lithium cuprate in C2/c ([100] axis strained uniaxially by -0.5%) was studied in SCAN, where its density of states within about 0.2 eV of the Fermi level equals 0.444 states/eV per atom.
Within DFT-LDA, LiZnP in F-43m (on the lattice of LiZnAs) (remark: without LO-TO splitting) is found to have a highest zone-center phonon frequency of 327 cm⁻¹. Measurements on unstrained LiZnP (F-43m) find a highest zone-centre phonon of 363 cm⁻¹ (Raman scattering).
Within MACE-MPA-0+D3(BJ) (machine-learned potential), Cu$_{6}$Hg$_{3}$As$_{4}$S$_{12}$ in R3 ([0001] axis strained uniaxially by +3%) is found to have a lowest optical phonon at the zone centre (negative if imaginary) of 35.45 cm⁻¹.
Within r²SCAN, Ca$_{3}$FeN$_{3}$ in P6$_{3}$/m (+0.5% (0001) biaxial strain) is found to have a net magnetic moment of 0.00 μB per atom.
Within PET-OMAD-S (machine-learned potential), δ′-niobium nitride (-2% (11$\bar{2}$0) biaxial strain) is found to have a volume of 10.2 Å³ per atom. Measurements on unstrained NbN (P63/mmc) find a volume of 10.55 Å³/atom (diffraction).
YAlN2 in R3m was studied in GGA-PBEsol, where its static dielectric constant equals 12.4.
Li$_{2}$VO$_{3}$ in Cc (spin-restricted) was studied in GGA-PBE, where its lattice constant a equals 5.147 Å, its lattice constant b equals 8.540 Å, its lattice constant c equals 4.986 Å, its density equals 3.692 g/cm³ and its mean distance to the nearest neighbour equals 1.947 Å.
Within GGA-PBE, Ca$_{2}$HfZrO$_{6}$ in Fm$\bar{3}$m is found to have a calculated band gap of 3.49 eV.